Computed values

PET-OMat-S (machine-learned potential) predicts that purple plague (AuAl2) (Fm-3m) (+0.8% equibiaxial strain in (110)) has a strain energy per atom of -0.049 meV per atom and a mean in-plane stress (negative in compression) of -0.013 GPa.
r2SCAN meta-GGA predicts that γ-TiAl has an elastic stiffness coefficient c13 of 87.55 GPa, an elastic stiffness coefficient c33 of 185.4 GPa, an elastic stiffness coefficient c44 of 124.5 GPa, an isotropically averaged Drude plasma energy of 4.984 eV, a bare in-plane plasma frequency ωp,ab of 5.180 eV and an unscreened plasma frequency along c of 4.569 eV.
DFT-LDA gives 2H-SnS2 (P-3m1) (under an applied pressure of 6 GPa) a softest optical mode frequency at q = 0 (negative if unstable) of 221.3 cm-1.
DFT (PBEsol) predicts that ordered Mg0.5Zn0.5O (P-4m2) (-1.6% equibiaxial strain in (100)) has a bulk modulus of 141 GPa.
DFT (PBEsol) gives vacancy-ordered double perovskite Cs2PbCl6 a volume of 31 Å3/atom. When Cs2PbCl6 (Fm-3m) is measured, the volume is 31.38 Å³/atom (diffraction).
HSE06@PBE predicts that hexagonal La2O2S (under an applied pressure of 4 GPa) has a calculated minimum vertical band gap of 4.935 eV.
r2SCAN meta-GGA gives ZB GaAs (under an applied pressure of 6 GPa) a volume of 21 Å3/atom. Experimentally, GaAs (F-43m) at ambient pressure has a volume of 22.59 Å³/atom (diffraction).
DFT-LDA predicts that TaW3 (Cmmm) has an electronic DOS in a window of about ±0.2 eV centered on the Fermi energy of 0.382 states/eV per atom and a mean Fermi speed of 7.853 10⁵ m/s.